Calculated properties

Formula	Space group	System	Theory	Result	observed
monoclinic Au2MgSiS3Se	Cm, #8	-	DFT-HSE06	theoretical lowest direct band-gap energy E_dir 2.437 eV; median of the energy distribution of optical transitions 6.405 eV	-
rhombohedral Ga2S3 (digallium trisulfide)	R-3m, #166	at 1.5 GPa	M08-SO	theoretical lowest direct band-gap energy E_dir 3.708 eV	Ga2S3 (Cc) at ambient pressure: band gap = 3.2 eV
tetragonal Tl2MgBr2Cl2	I4/mmm, #139	-	DFT-HSE06	theoretical lowest direct band-gap energy E_dir 4.464 eV; hole conductivity effective mass (directional harmonic mean) 0.798 m0	-
CdI2-type hafnium(IV) selenide	-	-	GW (G₀W₀@PBEsol)	theoretical lowest direct band-gap energy E_dir 2.243 eV	smallest direct gap = 2.02 eV (1T, reflectivity)
MgCa2ZnO4	Pmm2	-	HSE06+D3(BJ)	theoretical lowest direct band-gap energy E_dir 3.357 eV	-
tetragonal AuInS2	P4_2/m, #84	-	r²SCANh	theoretical lowest direct band-gap energy E_dir 4.113 eV	-
CsRb2CdF5	Immm	-1.5% biaxial strain in the (100) plane	GLLB-SC	theoretical lowest direct band-gap energy E_dir 8.359 eV	-
cubic SnS2 (stannic sulfide)	Fd-3m, #227	at 1 GPa	MN15-L	theoretical lowest direct band-gap energy E_dir 2.012 eV	SnS2 (CdI2 type (C6), P-3m1) at ambient pressure: smallest direct gap = 2.88 eV (direct transition, optical absorption)
thortveitite-type scandium pyrosilicate	-	at 10 GPa	TASK	theoretical lowest direct band-gap energy E_dir 6.254 eV	-
rhombohedral Na4BaAs2	R-3m, #166	+2% biaxial strain in the (10-10) plane	GLLB-SC	theoretical lowest direct band-gap energy E_dir 1.899 eV	-
monoclinic ordered PtGeTe0.5Se0.5	P2_1, #4	-2% uniaxial strain along [010]	GW (G₀W₀@HSE06)	theoretical lowest direct band-gap energy E_dir 1.517 eV	-
orthorhombic CS2 (carbon bisulfide)	Cmce, #64	+4.5% biaxial strain in the (010) plane, other dimensions held	HSE06+D3	theoretical lowest direct band-gap energy E_dir 4.471 eV; total energy per atom referenced to zero strain 1.694 meV atom⁻¹; mean in-plane stress (negative in compression) 0.265 GPa	-
rhombohedral AlCl3 (aluminium trichloride)	R-3, #148	on the lattice of CoCl3	DFT-HSE06	theoretical lowest direct band-gap energy E_dir 6.795 eV	-
trigonal MgZn2O3	P-3m1, #164	-	HSEsol	theoretical lowest direct band-gap energy E_dir 3.254 eV	MgZn2O3 (alloy, P63mc): band gap = 3.99 eV (film, optical transmission)
tetragonal BaLaS2F	P4/nmm, #129	on the lattice of BaLaSe2F	DFT-HSE06	theoretical lowest direct band-gap energy E_dir 1.652 eV	-
monoclinic Sb2O3 (antimony sesquioxide)	P2_1/c, #14	-	rev-vdW-DF2	theoretical lowest direct band-gap energy E_dir 2.464 eV	Sb2O3 (Pccn): band gap = 3.32 eV (powder, UV-Vis diffuse reflectance)
orthorhombic ordered PbS0.2Te0.4Se0.4	Imm2, #44	+1% uniaxial strain along [010]	DFT-HSE06	theoretical lowest direct band-gap energy E_dir 0.818 eV	-
rhombohedral Sr3Bi2S6	R-3m, #166	-	HSE06+D3	theoretical lowest direct band-gap energy E_dir 1.977 eV	-
trigonal Mg5HgS4Se2	P3m1, #156	-1.5% biaxial strain in the (11-20) plane	DFT-HSE06	theoretical lowest direct band-gap energy E_dir 2.231 eV; median of the energy distribution of optical transitions 7.562 eV; total energy per atom referenced to zero strain 2.634 meV atom⁻¹; mean in-plane stress (negative in compression) -1.110 GPa	-
tetragonal GeSc2Te4	I-4, #82	on the lattice of GeIn2Te4	M06-2X	theoretical lowest direct band-gap energy E_dir 3.254 eV	-
tetragonal AgCuCdSiTe4	I-4, #82	+1.6% biaxial strain in the (001) plane, other dimensions held	DFT-HSE06	theoretical lowest direct band-gap energy E_dir 1.051 eV; total energy per atom referenced to zero strain 4.920 meV atom⁻¹; mean in-plane stress (negative in compression) 1.493 GPa	-
trigonal InPbIO6	P312, #149	-	TASK	theoretical lowest direct band-gap energy E_dir 3.175 eV	-
tetragonal Ag2BiGaS4	I-42m, #121	-	LAK	theoretical lowest direct band-gap energy E_dir 1.350 eV	-
K2Cd2STeSe	Cm	-	DFT-HSE06	theoretical lowest direct band-gap energy E_dir 2.187 eV	-
cubic Na2CaGe	Fm-3m, #225	-	DFT-HSE06	theoretical lowest direct band-gap energy E_dir 0.226 eV; c11 24.90 GPa; c12 27.54 GPa; c44 32.97 GPa	-
Mg4SiGeO8	F-43m	+1.5% biaxial strain in the (001) plane	HSE12s	theoretical lowest direct band-gap energy E_dir 6.237 eV	-
tetragonal NaGaTe2	P-4m2, #115	-1% biaxial strain in the (001) plane	PBE0	theoretical lowest direct band-gap energy E_dir 1.898 eV; median of the energy distribution of optical transitions 6.003 eV	-
monoclinic Al2S3 (dialuminum trisulfide)	Cm, #8	-	DFT-HSE06	theoretical lowest direct band-gap energy E_dir 2.858 eV	Al2S3 (α, P61): band gap = 4.1 eV (300 K)
Mg2Zn3Te5	Imm2	-	GW (G₀W₀@r²SCAN)	theoretical lowest direct band-gap energy E_dir 2.882 eV	-
monoclinic ordered CdHf0.5Zr0.5N2	P2/m, #10	-	HISS+SOC	theoretical lowest direct band-gap energy E_dir 3.785 eV; Hill-averaged shear modulus G_H 81.29 GPa; Young's modulus (Voigt–Reuss–Hill average) 215.5 GPa; ν_H 0.326; polycrystalline longitudinal sound velocity 5.878 km/s; speed of sound (shear waves, polycrystal) 2.989 km/s	-
rhombohedral In2PbMo2O8	R-3m, #166	-	DFT-r2SCAN	theoretical lowest direct band-gap energy E_dir 2.367 eV	-
Sr2CaB6O12	R-3	-	DFT-HSE06	theoretical lowest direct band-gap energy E_dir 7.199 eV; median of the energy distribution of optical transitions 13.99 eV	-